Computed values

At the DFT (LDA) level, LuIr3Ge2 (space group Imma) shows a shear modulus of 87 GPa and a Young's modulus of 230 GPa. At the DFT-r2SCAN level, the (001) surface of CsSc2OTeSe (space group P4mm) shows a surface energy of 0.3 J/m². According to DFT-r2SCAN, trigonal AlIn2Pt2 (space group P-3m1) has a formation energy of -0.7 eV per atom. According to DFT-HSE06, Nd3WO6(BO3) (space group P63) (remark: 4f levels left out) has a calculated band gap of 4.9 eV. At the DFT-r2SCAN level, monoclinic F2ORu (space group C2/c) shows a bulk modulus of 42 GPa. At the DFT-r2SCAN level, hexagonal P9Ti8(10-11) (space group P63/mmc) shows a surface energy of 1.3 J/m². According to diffusion Monte Carlo on cohesion (with LDA's fixed nodes), 1T-S2Zr has a cohesive energy by diffusion Monte Carlo of 5.74 eV per atom. As measured, it has a cohesive energy of 5.98 eV per atom (heats of formation). At the r2SCAN+rVV10 level, MgSnP2 (space group I-42d) shows a magnetic moment of 0.0 μB per atom. At the DFT-r2SCAN level, the (0001) surface of Sc2HfPb2N2 (space group P-3m1) shows a work function of 4.7 eV. At the DFT-r2SCAN level, chalcopyrite As2SnZn shows a density of 5.48 g/cm³, an energy above competing phases of -93 meV/atom and a cohesive energy of 2.88 eV/atom. Experimentally, it has a density of 5.53 g/cm³ (298 K, pycnometry). At the DFT-r2SCAN level, orthorhombic AlCsGeO4(110) (space group Pma2) (remark: perhaps lowered by a distortion) shows a surface energy of 0.9 J/m². At the DFT-r2SCAN level, orthorhombic AuBiK2(110) (space group Cmcm) shows a surface energy of 0.3 J/m². At the DFT-r2SCAN level, rhombohedral O6TeW(0001) (space group R-3) (remark: may be polar) shows a surface energy of 1.4 J/m². According to DFT-r2SCAN, monoclinic Ba16O40OsTiW6(10-1) (space group Cm) (remark: may be polar) has a surface energy of 0.6 J/m². At the the study of adsorption in HSE06 (starting from r2SCAN+rVV10's structures) level, the (101) surface of CaHfS3 (space group Pnma) (slab: large) shows an adsorption energy of CO by HSE06 of -0.43 eV. According to DFT-HSE06, orthorhombic AgBa3IO7 (space group Cmcm) has a calculated band gap of 1.7 eV. According to DFT-r2SCAN, monoclinic Cd5Cu2InS8 (space group Pm) has a formation energy of -0.7 eV per atom. According to DFT-HSE06, BaMg3Ga2Ge2O10Cl2 (space group P-1) has a volume of 14 Å³ per atom. At the r2SCAN+rVV10 level, tetragonal Al2AsBi (space group I-42d) (remark: with spin-orbit coupling) shows an energy above competing phases of 64 meV/atom. According to r2SCAN+rVV10, 1T-Se2V (space group P-3m1) has a largest atomic moment of 1.24 μB, a magnetisation of 0.21 T, a size of the spin polarisation at Fermi level of 79 % and a lead of parallel spins over the best other order of 4 meV per magnetic atom. According to DFT-r2SCAN, tetragonal Ge12Pd3Zr25 (space group I4/mcm) (remark: the magnetic order is undecided) has a largest atomic moment of 0.34 μB, a magnetisation of 0.09 T, a size of the spin polarisation at Fermi level of 1 % and a lead of parallel spins over the best other order of 0.0 meV per magnetic atom. According to DFT-r2SCAN, tetragonal ILa2O4Sm (space group P4/mmm) has a volume of 20 Å³ per atom. At the HSE06+D3 level, rhombohedral BSe (space group R-3m) shows a calculated least direct gap of 3.89 eV, a calculated band gap with spin-orbit coupling of 2.41 eV, a density of 4.84 g/cm³ and an energy above competing phases of 11 meV/atom. According to r2SCAN+U, trigonal MnTe2 (space group P-3m1) has a volume of 28 Å³ per atom. In the lab, MnTe2 (Pa-3) shows a volume of 27.89 Å³/atom (diffraction).